Calculations on hexagonal Pd₂Ge (P6̄2m, No. 189) with PBEsol yield a unit-cell edge length a of 6.718 angstrom and a unit-cell edge length c of 3.388 angstrom. Experiment gives Pd2Ge (P-62m) a = 6.712, c = 3.408 Å (Fe2P type).

With PBEsol, we obtain for CeCu₂Si₂ (I4/mmm, No. 139) a unit-cell edge length a of 4.032 angstrom and a unit-cell edge length c of 9.701 angstrom. When it is measured, a = 4.1, c = 9.924 Å (ThCr2Si2 type, powder, 300 K, X-ray diffraction).

Calculations on caesium iodate (CsIO₃) (R3m, No. 160) with r2SCANh yield a unit-cell edge length a of 6.628 angstrom and a unit-cell edge length c of 8.086 angstrom. Experimentally, it has a = 6.605, c = 8.087 Å (296 K, diffraction).

Calculations on Rh₂Si (Pnma, No. 62) with B3LYP yield a unit-cell edge length a of 5.640 angstrom, a lattice parameter b of 3.973 angstrom and a unit-cell edge length c of 7.304 angstrom. Experimentally, it has a = 5.41, b = 3.93, c = 7.38 Å (X-ray diffraction, on the paper's own axes).

Calculations on tetragonal CeC2 (I4/mmm) with r2SCAN yield a unit-cell edge length a of 3.812 angstrom and a unit-cell edge length c of 6.394 angstrom. Experiment gives it a = 3.88, c = 6.49 Å (C11).

Calculations on potassium lead chloride (KPb₂Cl₅) (P2₁/c, No. 14) with MS2 (remark: it relaxed far from the starting structure) yield a unit-cell edge length a of 8.827 angstrom, a lattice parameter b of 7.961 angstrom, a unit-cell edge length c of 12.546 angstrom and a β of 90.01 degrees.

With HSE06+D3, we obtain for spinel ZnCr₂Se₄ (remark: D3 may have made this false) a unit-cell edge length a of 10.379 angstrom. As measured, it has a = 10.44 Å (spinel).

Calculations on thallium vanadium sulfide (Tl₃VS₄) (I4̄3m, No. 217) with revPBE+D3 yield a unit-cell edge length a of 7.477 angstrom. When Tl3VS4 (I-43m) is measured, a = 7.497 Å (cubic).